La2ZrTiO7 (space group Cmc21) by DFT (PBEsol) -> hole effective mass (harmonic mean over directions) 4.610 m_0
niobium(V) oxide (space group No. 65), [001] axis strained by +2%, remaining dimensions unchanged by r2SCAN meta-GGA -> hole effective mass (harmonic mean over directions) 2.113 m_0, strain-induced change in total energy 10.95 meV/atom, σ_uniaxial (tensile > 0) 12.41 GPa
copper chromium disulfide (space group No. 166) by r2SCAN meta-GGA -> hole effective mass (harmonic mean over directions) 0.590 m_0, largest atomic spin magnetic moment 2.806 Bohr magnetons [experiment: CuCrS2 (R3m): ordered moment 2.37 μB (for Cr, by neutron diffraction)]
Be₄Br₃I₅ (space group No. 1), -1% isotropic strain within the (001) plane by DFT-LDA -> hole effective mass (harmonic mean over directions) 2.925 m_0
Hg₄PbS₅ (space group No. 44), +1% isotropic strain within the (100) plane by DFT-LDA -> hole effective mass (harmonic mean over directions) 2.094 m_0
cadmium metasilicate (space group No. 155), at the lattice parameters of ZnSiO₃ by DFT (PBE) -> hole effective mass (harmonic mean over directions) 1.173 m_0
27R-SiC (space group R3m), +2% uniaxial strain along [1-100], other dimensions held by DFT-LDA -> hole effective mass (harmonic mean over directions) 0.591 m_0 [experiment: unstrained SiC (α, hexagonal, P63mc): hole mass 1 m_e]
MoSSe (space group No. 187) by PBE+D3(BJ) -> hole effective mass (harmonic mean over directions) 0.788 m_0
S₆Se₄W₅ (space group No. 8), -1.6% isotropic strain within the (001) plane by PBE+D3(BJ) -> hole effective mass (harmonic mean over directions) 0.704 m_0, strain-induced change in total energy 4.617 meV/atom, half-trace of the in-plane stress tensor (compression negative) -2.539 GPa
CdTe₂Zn (space group No. 156) by DFT (PBE) -> hole effective mass (harmonic mean over directions) 0.173 m_0
Hf₂S₁₀SnZr₂ (space group No. 164), +1.5% equibiaxial strain in (0001), other strain components zero by DFT (PBEsol) -> hole effective mass (harmonic mean over directions) 0.669 m_0
NaLiTaNbO6 (space group R3), +1.5% biaxial strain in the (0001) plane, other dimensions held by vdW-DF-cx -> hole effective mass (harmonic mean over directions) 2.639 m_0, strain-induced change in total energy 4.265 meV/atom, half-trace of the in-plane stress tensor (compression negative) 3.742 GPa
Bi₂NiO₆Si (space group No. 146) by r2SCAN meta-GGA (remark: doubtful) -> hole effective mass (harmonic mean over directions) 2.151 m_0
rock-salt rubidium hydride, +1.5% isotropic strain within the (001) plane by DFT (PBE) -> hole effective mass (harmonic mean over directions) 0.993 m_0, strain-induced change in total energy 0.942 meV/atom, half-trace of the in-plane stress tensor (compression negative) 0.372 GPa
beta-NaFeO2-type magnesium silicon nitride by DFT-LDA -> hole effective mass (harmonic mean over directions) 1.321 m_0
AlB₂N₃ (space group No. 194), at 6 GPa by PBEsol+D3(BJ) -> hole effective mass (harmonic mean over directions) 2.567 m_0
YScInN3 (space group I4mm) by WC -> hole effective mass (harmonic mean over directions) 0.365 m_0
Al₄As₂PSb (space group No. 6) by DFT-LDA -> hole effective mass (harmonic mean over directions) 0.359 m_0
GeN₄SiZn₂ (space group No. 7), +1.5% isotropic strain within the (001) plane by DFT (PBEsol) -> hole effective mass (harmonic mean over directions) 1.078 m_0, strain-induced change in total energy 5.624 meV/atom, half-trace of the in-plane stress tensor (compression negative) 5.659 GPa
BaPbTi2O6 (space group Pmm2), +3% biaxial strain in the (100) plane, other dimensions held by r2SCAN meta-GGA (remark: doubtful: it relaxed to a cell whose proportions differ from the given one's by over 8%) -> hole effective mass (harmonic mean over directions) 1.203 m_0, strain-induced change in total energy 15.10 meV/atom, half-trace of the in-plane stress tensor (compression negative) 5.993 GPa
GeSi4C5 (space group Imm2) by DFT (PBEsol) (remark: doubtful) -> hole effective mass (harmonic mean over directions) 0.537 m_0
AlB₃N₄ (space group No. 156) by GFN1-xTB (tight binding) (remark: doubtful) -> hole effective mass (harmonic mean over directions) 2.409 m_0
SiO2 (space group P6222), +2% biaxial strain in the (10-10) plane, other dimensions held by DFT (PBEsol) (remark: doubtful) -> hole effective mass (harmonic mean over directions) 2.742 m_0
beta-sodium disulfide, -3% isotropic strain within the (112̄0) plane by PBE+D3 (remark: doubtful) -> hole effective mass (harmonic mean over directions) 0.889 m_0
Pb3HfZr2O9 (space group Cmmm) by SCAN (remark: doubtful) -> hole effective mass (harmonic mean over directions) 1.909 m_0
GeSi9 (space group R3m), +2% uniaxial strain along [1-100], other dimensions held by GFN1-xTB (tight binding) -> hole effective mass (harmonic mean over directions) 0.297 m_0
SSe₃Sn₂, 2D sheet by DFT (PBEsol) -> hole effective mass (harmonic mean over directions) 0.380 m_0
Be₃CdSe₂Te₂ (space group No. 6) by BLYP+D3 -> hole effective mass (harmonic mean over directions) 0.316 m_0
AlGa₃P₄ (space group No. 38) by DFT (PBEsol) -> hole effective mass (harmonic mean over directions) 0.235 m_0
LuBiSc2O6 (space group P4/mmm) by DFT (PBEsol) (remark: doubtful) -> hole effective mass (harmonic mean over directions) 1.858 m_0
lithium indium oxide (space group No. 92) by optB88-vdW -> hole effective mass (harmonic mean over directions) 1.217 m_0
Ge4S3Se5 (space group C2), -2% biaxial strain in the (001) plane by optB88-vdW (remark: doubtful) -> hole effective mass (harmonic mean over directions) 1.413 m_0